- GaCuMg2Se4 (#82), under 6 GPa pressure: GLLB-SC theoretical band-gap energy 3.05 eV
- AlFeKH6 (#149), in the unit cell of KOsAlH6: TASK CBM effective mass 1.45 m0
- TaIr (Pnma): HSE06 (remark: doubtful: it relaxed to a cell whose proportions differ from the given one's by over 8%) mean atomic volume 16.5 Å³ per atom; vs lab value: TaIr (Pmma): volume = 15.47 Å³/atom (diffraction)
- CuRh8 (#139): r2SCAN electronic density of states near the Fermi level (within about 0.2 eV) 1.599 states/eV per atom
- Mg2CdZnO4 (P3m1), +2.4% biaxial strain in the (0001) plane: PBEsol (remark: doubtful) static k value 8.9
- hexagonal tungsten mononitride (#187): r2SCAN unit-cell edge length a 2.854 Å, cell length c 2.888 Å, calculated density 16.13 g/cm³, average nearest-neighbor distance 2.191 Å, shortest bond length from W to its first coordination sphere 2.191 Å, longest W bond length in the first coordination shell 2.191 Å; vs lab value: a = 2.893, c = 2.826 Å (hexagonal, WC type (Bh), possibly oxygen-containing), density = 15940 kg/m³ (hexagonal)
- AlRh2Ti (#225): LAK electronic density of states near the Fermi level (within about 0.2 eV) 0.767 states/eV per atom, average v_F 2.758 10⁵ m/s
- Sn2Ga2Co3 (#166): PBEsol mean atomic volume 14.6 Å³ per atom